Simulation summary

formula  space group  system  functional  remark  mean atomic volume [Å^3/atom]  expt.
HfO$_4$Zr  No. 115  -  AM05  -  11.1  -
CaO$_3$W  No. 221  4 GPa  PET-OMat-S (machine-learned potential)  -  13.2  -
LuAg2  I4/mmm  -  SevenNet-0 (machine-learned potential)  -  20.7  -
BC$_2$N  No. 17  ε_[001] = +1%, uniaxial  DFT-LDA  -  5.7  -
Bi2ScAlO6  No. 123  -  GGA-PBE  -  12.3  -
fergusonite NbO$_4$Y  No. 15  -  MACE-MPA-0+D3(BJ) (machine-learned potential)  -  12.6  volume 12.36 Å³/atom (diffraction)
anatase O$_2$Ti  -  -  GGA-PBE  -  11.7  volume 12.01 Å³/atom (diffraction)
CdSnO2  P4mm  -  vdW-DF-C09  doubtful: it relaxed to a cell whose proportions differ from the given one's by over 8%  16.6  -
cubic perovskite F$_3$FeRb  -  -  GGA-PBEsol  not the ground state  14.1  -
Ba2SnTiO6  P4/mmm  +1.5% biaxial strain in the (001) plane  PET-OMat-S (machine-learned potential)  -  14.2  -
FeMnPdPt  No. 47  -  GGA-PBEsol  not the ground state  13.7  -
CuO$_3$PbSr  No. 44  -  GGA-PBEsol  -  14.5  -
Li2Ag4ZnPb  R-3m  -3.6% biaxial strain in the (0001) plane  GGA-PBE  -  17.4  -
Mo3ReS5Se3  P3m1  +2.4% uniaxial strain along [11-20]  r2SCAN+D3(BJ)  -  18.9  -
In$_2$O$_3$  No. 62  -  GGA-PBE  -  12.5  In2O3 (R-3c): volume 12.61 Å³/atom (diffraction)
L12 Fe$_3$Ni  -  (111) biaxial strain, ε = -2.4%  PET-OMat-S (machine-learned potential)  -  10.0  -
Ba$_2$CaS$_6$W  No. 87  (001) biaxial strain, ε = -1%  PET-MAD-S 1.6 (machine-learned potential)  -  24.8  -
Sc3NiC4  Immm  -  r2SCAN meta-GGA  -  11.1  -
Bi2RuFeO6  R3  -0.8% uniaxial strain along [0001]  r2SCAN meta-GGA  -  12.5  -
AsNaZn  No. 129  -  SevenNet-0 (machine-learned potential)  -  20.7  -
Pb2BiTaO6  P4/mmm  at 6 GPa  r2SCAN meta-GGA  -  14.6  -
Mo2Ru5Co  Amm2  +2% biaxial strain in the (010) plane  GGA-PBE  -  14.2  -
CCr$_3$N$_2$  No. 71  -  PET-OMat-S (machine-learned potential)  -  8.8  -
C$_2$CsLuO$_6$  No. 15  5 GPa  PBE+D3(BJ)  -  13.1  -
Hg3SSeTe  P3m1  (0001) biaxial strain, ε = +1.6%  PET-OMat-S (machine-learned potential)  -  32.1  -
CoAl2  Cmmm  at 10 GPa  r2SCAN meta-GGA  -  11.8  -
CdTe$_2$Zn  No. 160  0.5 GPa  PET-OMat-S (machine-learned potential)  -  32.5  -
MgO$_2$Zn  No. 164  ε_[11$\bar{2}$0] = -1.2%, uniaxial  r2SCAN meta-GGA  -  9.5  -
aluminum indium gallium oxide AlIn2GaO6  R3  -  SevenNet-0 (machine-learned potential)  -  11.3  -
PtSe$_4$Sn  No. 10  (100) biaxial strain, ε = +0.5%  rev-vdW-DF2  -  23.3  -
CGe$_7$  No. 215  -  PET-MAD-S 1.6 (machine-learned potential)  -  19.7  -
LiMnF3  R-3  -  MACE-MPA-0 (machine-learned potential)  not the ground state  12.2  -